First-principles data

* HfW (space group Pm-3m), +0.8% biaxial strain in the (110) plane: PET-OMAD-S (machine-learned potential) E_strained − E_unstrained 1.147 meV/atom, ⟨σ∥⟩ (tension positive) 1.288 GPa
* ordered Cd0.5Zn0.5O (space group R3m), at 2 GPa: PET-OMat-S (machine-learned potential) (remark: without LO-TO splitting) maximum zone-center phonon frequency (no LO-TO splitting) 529 cm^-1
* Ta2CGe (space group R-3m), on the lattice of Ta2CSi: PBE electronic density of states near the Fermi level (within about 0.2 eV) 0.559 states/eV per atom, mean Fermi speed 5.809 10⁵ m/s
* zinc-blende CdTe: GW (G0W0 from PBEsol) calculated minimum vertical band gap 1.380 eV [experiment: band gap 1.47 eV (zinc blende, 298 K)]
* Ge5Si9 (space group R3m): PBEsol harmonic average of the effective mass of holes over crystal directions 0.145 m0
* Ti3ReS8 (space group P-6m2), at 0.5 GPa: GFN1-xTB (tight binding) (remark: doubtful: it relaxed to a cell whose proportions differ from the given one's by over 8%) volume per atom 17 Å3/atom
* ZrGe3O8 (space group Cmmm): PBE theoretical density 5.709 g/cm³, average nearest-neighbour interatomic distance 1.937 Å, lattice parameter along the a axis 6.429 Å, unit-cell parameter b 6.562 Å, lattice parameter c 6.027 Å, average distance from the Ge site to its 6 nearest neighbors 1.940 Å
* Ni4ZnO5 (space group Immm), -1.5% biaxial strain in the (001) plane: PET-OMat-S (machine-learned potential) volume per atom 9 Å3/atom
* ordered Cs0.75Rb1.25O (space group Cm), Cm order with 42% unlike pairs: PBEsol theoretical density 3.797 g/cm³, average nearest-neighbour interatomic distance 2.740 Å, lattice parameter along the a axis 13.95 Å, unit-cell parameter b 8.300 Å, lattice parameter c 8.079 Å, cell angle beta (conventional cell) 123.7 °
* KLaHf2O6 (space group I-42m): LAK (remark: doubtful) me* 2.36 m0
* Hf4CN2 (space group I4/mmm): PET-MAD-S 1.6 (machine-learned potential) volume per atom 14 Å3/atom
* NbMoSe2Te2, isolated sheet, -3% biaxial strain in its plane: LDA (remark: doubtful) vacuum work function 5.2 eV
* BiSbS3, sheet, +2.4% biaxial strain in its plane: HSE06@PBE (remark: doubtful) valence band maximum below the vacuum level 6.5 eV
* Mg6ZnO7 (space group R-3m): PBE (remark: doubtful: it includes the strain energy of another functional's geometry) E_form -2.5 eV atom⁻¹
* Na4SrTe2F2 (space group P4/mmm): PBE+D3(BJ) (remark: without LO-TO splitting) maximum zone-center phonon frequency (no LO-TO splitting) 249 cm^-1
* LaBiFe2O6 (space group R3): PET-OMat-S+D3(BJ) (machine-learned potential) K0 134 GPa
* Al2Ru (space group Fm-3m): PET-OMat-S (machine-learned potential) (remark: without LO-TO splitting) maximum zone-center phonon frequency (no LO-TO splitting) 309 cm^-1
* ZrMnSi (space group Pnma), no spin: r²SCAN (remark: doubtful) electronic density of states near the Fermi level (within about 0.4 eV) 0.940 states/eV per atom
* ordered AlAs0.5Sb0.5 (space group P3m1): GW (G0W0 from PBE) calculated E_gap 1.1 eV
* WTa3N4 (space group P-3m1): PET-OMAD-S (machine-learned potential) frequency of the lowest Γ-point optical mode (negative values denote imaginary frequencies) 91.81 cm^-1
* ordered AlP0.5As0.5 (space group P3m1), on the lattice of Ga2PAs: PBE frequency of the lowest Γ-point optical mode (negative values denote imaginary frequencies) 88.33 cm^-1, average high-frequency dielectric constant 8.821
* WMoSe4 (space group P-6m2): HSEsol calculated minimum vertical band gap 1.701 eV [experiment: WMoSe4 (alloy, P63/mmc): smallest direct gap 1.6 eV (80 K, reflectance)]
* BaFe2S4 (space group P6_322), +1% uniaxial strain along [11-20]: PET-OMat-S (machine-learned potential) E_strained − E_unstrained 0.057 meV/atom, stress along the uniaxial loading direction (positive for tension) 0.060 GPa
* PtMoSe3Te, sheet: LDA calculated E_gap 0.2 eV
* YPtBi (space group F-43m): r²SCAN K0 97 GPa
* Cd3Hg3Be5ZnS12 (space group P31m), -1.5% biaxial strain in the (0001) plane: PBE me* 0.16 m0
* Ga4Al2As5Sb (space group Pm): RPBE+D3 (remark: doubtful: it includes the strain energy of another functional's geometry) E_form -0.3 eV atom⁻¹
* ordered Si0.5Sn0.5 (space group Cm), +2% biaxial strain in the (010) plane, other dimensions held: PBE calculated E_gap 0.0 eV
* TaW2Ge3Si3 (space group I4mm): r²SCAN electronic density of states near the Fermi level (within about 0.2 eV) 0.217 states/eV per atom
* w-BN (space group P6_3mc), +3% biaxial strain in the (0001) plane: GW (G0W0 from PBE) calculated minimum vertical band gap 9.702 eV [experiment: BN (hexagonal (layered), P63/mmc): smallest direct gap 6.42 eV (film, 300 K, photocurrent excitation spectroscopy)]
* rutile TiO2 (space group P4_2/mnm), +1.5% biaxial strain in the (001) plane, other dimensions held: PET-OMat-S (machine-learned potential) (remark: without LO-TO splitting) maximum zone-center phonon frequency (no LO-TO splitting) 733 cm^-1 [experiment: unstrained TiO2 (P42/mnm): highest zone-centre phonon 828 cm⁻¹ (300 K, polarised Raman)]
* HfTiSi2O8 (space group I-4m2): PBE E_form -2.9 eV atom⁻¹